Simulation summary

crystal	symmetry	case	functional	remark	highest zone-center phonon [cm-1]	measured
alpha-BiFeO₃	-	uniaxially strained by -1.5% along [0001]	PBEsol	without LO-TO splitting	565	unstrained BiFeO3 (rhombohedral R3c): highest zone-centre phonon = 525 cm⁻¹ (bulk sample, E mode, Raman spectroscopy)
Sc₂Pd₂HgAu	Amm2, No. 38	-	PET-MAD-S 1.6 (machine-learned potential)	without LO-TO splitting	234	-
MgNbIrZn	F4̄3m, No. 216	-	PBEsol	without LO-TO splitting	307	-
In3Ti3AlAs7	R3m	-	MACE-MPA-0 (machine-learned potential)	without LO-TO splitting	302	-
SrAg₂PbS₄	I4̄2m, No. 121	uniaxially strained by -1.5% along [100]	PBEsol	without LO-TO splitting	326	-
BaCa₂Zn₂	Cmmm, No. 65	-	MACE-MPA-0 (machine-learned potential)	doubtful: it relaxed to a cell whose proportions differ from the given one's by over 8%; without LO-TO splitting	152	-
InGa4P3As2	R3m	+0.5% uniaxial strain along [11-20]	r2SCAN	without LO-TO splitting	380	-
Cu2VS4	P-42m	-	rVV10	without LO-TO splitting	446	-
Mg₂CdAu₃Zn₂	Immm, No. 71	-	HSE06	without LO-TO splitting	239	-
SrMgZn₂Ge₂	P3̄m1, No. 164	under biaxial strain of -1.6% in the (0001) plane	PET-MAD-S 1.6 (machine-learned potential)	without LO-TO splitting	238	-
PtPd₂	P3̄m1, No. 164	under biaxial strain of +2% in the (0001) plane	r2SCAN	without LO-TO splitting	199	-
GaAl₂N₂P	Cm, No. 8	under biaxial strain of +1.2% in the (100) plane	r2SCAN	without LO-TO splitting	678	-
Zr4Si2CN	P-3m1	-2.25% biaxial strain in the (0001) plane	r2SCAN	without LO-TO splitting	584	-
Hg₂SbI₂	P1̄, No. 2	-	PET-OMat-S+D3(BJ) (machine-learned potential)	without LO-TO splitting	171	-
Ta₂NbV₂N₅	P3m1, No. 156	-	PET-OMAD-S (machine-learned potential)	without LO-TO splitting	635	-
Ag₂HgGeS₂Te₂	Fmm2, No. 42	-	PBEsol	without LO-TO splitting	318	-
B2 TiCo	-	under biaxial strain of +2% in the (110) plane	MEAM (force field)	without LO-TO splitting	314	-
Ir2Cu2Pd	R-3m	-	LDA	without LO-TO splitting	264	-
IrGa₂	Immm, No. 71	-	MACE-MPA-0 (machine-learned potential)	without LO-TO splitting	228	-
Hf3S2Se2Te2	P3m1	-2.25% biaxial strain in the (0001) plane	rVV10	without LO-TO splitting	292	-
Ba₂PtAgN	P4/mmm, No. 123	-	PBEsol	without LO-TO splitting	812	-
ZrV₂N₃	R32, No. 155	-	MACE-MPA-0 (machine-learned potential)	without LO-TO splitting	578	-
Mg₃P₂	P3̄m1, No. 164	-	r2SCAN	without LO-TO splitting	347	-
LaAlO₃	Imma, No. 74	-	r²SCAN+D3(BJ)-ATM	without LO-TO splitting	776	-
SrMgAsO₄F	C2/c, No. 15	same cell size and shape as CaMgAsO₄F	r2SCAN	without LO-TO splitting	886	-
Rb₂WOCl₅	I4mm, No. 107	-	PBEsol	without LO-TO splitting	949	-
LuTaN₂O	Ima2, No. 46	same cell size and shape as LaTaN₂O	PBEsol	without LO-TO splitting	822	-
CdTe	-	uniaxially strained by +1.5% along [110]	PBEsol	without LO-TO splitting	141	unstrained CdTe (F-43m): highest zone-centre phonon = 141 cm⁻¹ (Raman scattering)
ordered In₀.₅Al₀.₅S	I4/mcm, No. 140	-	AM05	without LO-TO splitting	514	-
ordered Zr₁.₅Ti₁.₅C₂	C2, No. 5	-	PET-OMAD-S (machine-learned potential)	without LO-TO splitting	667	-
BaGaAlSe₄	P4/nbm, No. 125	+1.5% equibiaxial strain in (001), other strain components zero	MACE-MPA-0 (machine-learned potential)	without LO-TO splitting	368	-
SnPbGe₂Si₈	P1, No. 1	+2.4% equibiaxial strain in (010), other strain components zero	PBEsol	without LO-TO splitting	463	-